{"compound": "TlAg2CsSe2", "space_group": "P-3m1", "method": "LDA", "formation energy [eV per atom]": -0.44}
{"compound": "Ir2Sc4Li", "space_group": "R-3m", "method": "HSE", "bulk modulus [GPa]": 103}
{"compound": "MnPtCu2", "space_group": "P4/mmm", "method": "r²SCAN", "remark": "without LO-TO splitting", "highest zone-center phonon [cm⁻¹]": 242}
{"compound": "cubic CdS", "space_group": "F-43m", "method": "GGA-PBEsol", "remark": "without LO-TO splitting", "highest zone-center phonon [cm⁻¹]": 235, "lab value": "CdS (F-43m): highest zone-centre phonon = 246 cm⁻¹ (film, 4.1 nm, 100 K, in situ resonant Raman)"}